Computed values

BAl3As4 (space group Amm2) by DFT (PBEsol) => atomic volume 21 A^3/atom
CdSnSi<sub>2</sub>O<sub>6</sub> (space group C2/c), -2.4% biaxial strain in the (001) plane by r2SCAN meta-GGA => atomic volume 12 A^3/atom
MgInAlO<sub>4</sub> (space group Imma), -1.5% biaxial strain in the (001) plane by MACE-MPA-0 (machine-learned potential) => atomic volume 11 A^3/atom
disilicon dinitride oxide (space group Cmc2<sub>1</sub>), +2% uniaxial strain along [100] by DFT (PBE) => atomic volume 12 A^3/atom; vs measured: unstrained Si2N2O (Cmc21): volume = 11.76 Å³/atom (diffraction)
Ag<sub>2</sub>Cd (space group I4/mmm), -1.5% biaxial strain in the (001) plane by PET-OMAD-S (machine-learned potential) => atomic volume 18 A^3/atom
GeZrO3 (space group I4/m), at 1.5 GPa by rev-vdW-DF2 => atomic volume 15 A^3/atom
ZrGeSi<sub>2</sub>O<sub>8</sub> (space group P3), at 8 GPa by r2SCAN meta-GGA => atomic volume 16 A^3/atom
ordered HgS<sub>0.5</sub>Se<sub>0.5</sub> (space group Cm), +1.6% biaxial strain in the (010) plane by Stillinger-Weber (force field) => atomic volume 27 A^3/atom
WRuP<sub>2</sub>Br<sub>2</sub> (space group P-6m2) by rev-vdW-DF2 => atomic volume 19 A^3/atom
MoSeTe (space group R3m) by rev-vdW-DF2 => atomic volume 23 A^3/atom
Ta2O5 (space group Cmmm) by DFT-LDA => atomic volume 14 A^3/atom; vs measured: Ta2O5 (Pmmm): volume = 12.73 Å³/atom (diffraction)
TiGeO4 (space group P-4m2) by revPBE => atomic volume 11 A^3/atom
BePtS<sub>3</sub> (space group Cmcm), at 4 GPa by r2SCAN+rVV10 => atomic volume 17 A^3/atom
Ga2PAs (space group Pmn21), +1.6% uniaxial strain along [010] by PET-MAD-S 1.6 (machine-learned potential) => atomic volume 22 A^3/atom
ordered Sn<sub>0.25</sub>Si<sub>0.25</sub>Ge<sub>0.5</sub> (space group Fmm2), +1% biaxial strain in the (001) plane by PET-OMAD-S (machine-learned potential) => atomic volume 27 A^3/atom
cobalt triantimonide (space group Im-3) by MACE-MPA-0 (machine-learned potential) => atomic volume 24 A^3/atom; vs measured: volume = 23.69 Å³/atom (diffraction)
CdAs2 (space group I4122), -1% biaxial strain in the (001) plane by DFT-LDA => atomic volume 24 A^3/atom
Ca<sub>2</sub>BiNbO<sub>6</sub> (space group P4/mmm) by DFT (PBEsol) => atomic volume 15 A^3/atom
CdZn<sub>5</sub>O<sub>6</sub> (space group P3m1) by PET-OMat-S (machine-learned potential) => atomic volume 13 A^3/atom
CuZnAs (space group F-43m), -2% biaxial strain in the (001) plane by DFT (PBEsol) => atomic volume 16 A^3/atom
LaInSb (space group I4<sub>1</sub>md), at 1.5 GPa by SevenNet-l3i5 (machine-learned potential) => atomic volume 31 A^3/atom
L12 Fe<sub>3</sub>Pt by PET-OMat-S (machine-learned potential) => atomic volume 13 A^3/atom; vs measured: volume = 12.97 Å³/atom (diffraction)
GeBi<sub>2</sub>Sb<sub>2</sub>Te<sub>7</sub> (space group P-3m1) by rev-vdW-DF2 => atomic volume 33 A^3/atom
RuPdNi2Ge4 (space group Pm) by MACE-MPA-0 (machine-learned potential) => atomic volume 15 A^3/atom
rock-salt indium mononitride by r2SCAN meta-GGA => atomic volume 13 A^3/atom; vs measured: InN (P63mc): volume = 15.39 Å³/atom (diffraction)
ordered Sr<sub>0.5</sub>Ca<sub>0.5</sub>RuO<sub>3</sub> (space group P4/mmm), at 8 GPa by PET-OMat-S (machine-learned potential) => atomic volume 12 A^3/atom
GeSn<sub>2</sub>N<sub>4</sub> (space group Pm) by DFT (PBE) => atomic volume 16 A^3/atom
silver indium oxide (space group P3m1), at 4 GPa by PET-MAD-S 1.6 (machine-learned potential) => atomic volume 16 A^3/atom; vs measured: AgInO2 (R-3m) at ambient pressure: volume = 14.63 Å³/atom (diffraction)
Sc<sub>3</sub>Al<sub>2</sub>BN<sub>6</sub> (space group P3m1) by PET-OMAD-S (machine-learned potential) => atomic volume 12 A^3/atom
ordered Sn<sub>0.5</sub>Si<sub>0.5</sub>O<sub>2</sub> (space group Fmmm) by r2SCAN meta-GGA => atomic volume 23 A^3/atom
ZrMoN<sub>2</sub> (space group R-3m) by SevenNet-l3i5 (machine-learned potential) => atomic volume 11 A^3/atom
wurtzite magnesium monoxide (space group P6<sub>3</sub>mc) by DFT (PBEsol) => atomic volume 12 A^3/atom; vs measured: MgO (Fm-3m): volume = 9.34 Å³/atom (diffraction)